Within MACE-MPA-0 (machine-learned potential), zinc-blende CdS in F-43m (remark: without LO-TO splitting) is found to have an ω_max(Γ) of 207 cm-1. When CdS (F-43m) is measured, the highest zone-centre phonon is 246 cm⁻¹ (film, 4.1 nm, 100 K, in situ resonant Raman).
GeBi2Sb2S7 in P3m1 was studied in PBE0@PBE, where its theoretical lowest direct band-gap energy E_dir equals 1.403 eV.
Within TPSS, 10H-SiC in P3m1 (+3.6% uniaxial strain along [1-100]) is found to have a hole effective mass (harmonic mean over directions) of 0.694 m0. When unstrained SiC (alpha, wurtzite, P63mc) is measured, the hole mass is 1 m_e (300 K).
Within SCAN, vacancy-ordered double perovskite TiRb2Cl6 is found to have a theoretical energy band gap of 2.45 eV.
Ga3ScO6 in R-3 (R-3 order with 50% unlike pairs) was studied in GFN1-xTB (tight binding), where its volume equals 10.0 Å3/atom.
Within DFT (r2SCAN), Ti2La2O7 pyrochlore (biaxial ε∥ = +3%, (110) plane) is found to have a volume of 13.4 Å3/atom. As measured, unstrained Ti2La2O7 (P21) has a volume of 12.65 Å³/atom (diffraction).
HfTiSiGe in Pmmm was studied in DFT (PBEsol), where its formation energy per atom equals -0.52 eV/atom.
An ultrathin sheet of MoWSe4 (+0.75% uniaxial strain along the shortest lattice vector) was studied in DFT (PBEsol) (remark: doubtful), where its me* equals 0.47 m0.
Within LDA+U, ZnMgO2 in P-4m2 is found to have a volume of 11.5 Å3/atom.
Al3B5As8 in Cm (biaxial ε∥ = -2%, (010) plane) was studied in DFT (r2SCAN), where its first-shell Al bond distance (max.) equals 2.431 Å and its εzz (z normal to the (010) plane) equals 0.938 %.
In4GaAl3N8 in Cm was studied in DFT (PBE), where its volume equals 13.4 Å3/atom.
Within PET-OMat-S (machine-learned potential), AlInN2 in P3m1 (uniaxial strain ε = -3% along [0001]) is found to have an energy relative to the unstrained structure of 10.47 meV/atom and a uniaxial stress σ (positive in tension) of -8.164 GPa.
ZnCdTe2 in P-4m2 (+3.6% biaxial strain in the (001) plane, other dimensions held) was studied in DFT (LDA), where its mean nearest-neighbour distance equals 2.709 Å, its shortest Te nearest-neighbour distance equals 2.675 Å and its first-shell Te bond distance (max.) equals 2.810 Å.
Zn3Cd2Se5 in R3m (same cell size and shape as Cd2Zn3S5) was studied in DFT (PBEsol), where its mean nearest-neighbour distance equals 2.369 Å and its avg. NN distance at the Se site (4 neighbors) equals 2.408 Å.
NiPtFe2 in Pmmm (biaxial ε∥ = +1.6%, (010) plane) was studied in DFT (LDA), where its theoretical energy band gap equals 0.00 eV.
tetragonal perovskite TiPbO3 (biaxial ε∥ = +1%, (001) plane) was studied in DFT (PBEsol), where its lattice parameter along the a axis equals 3.907 Å, its c-axis lattice parameter equals 4.106 Å, its density ρ equals 8.028 g/cm^3, its mean nearest-neighbour distance equals 2.008 Å, its shortest O nearest-neighbour distance equals 1.783 Å and its first-shell O bond distance (max.) equals 1.977 Å. Measurements on unstrained TiPbO3 (P4mm) find a density of 7.9 g/cm³ (single crystal). Measurements on unstrained TiPbO3 (tetragonal perovskite, P4mm) find a = 3.904, c = 4.15 Å (298 K).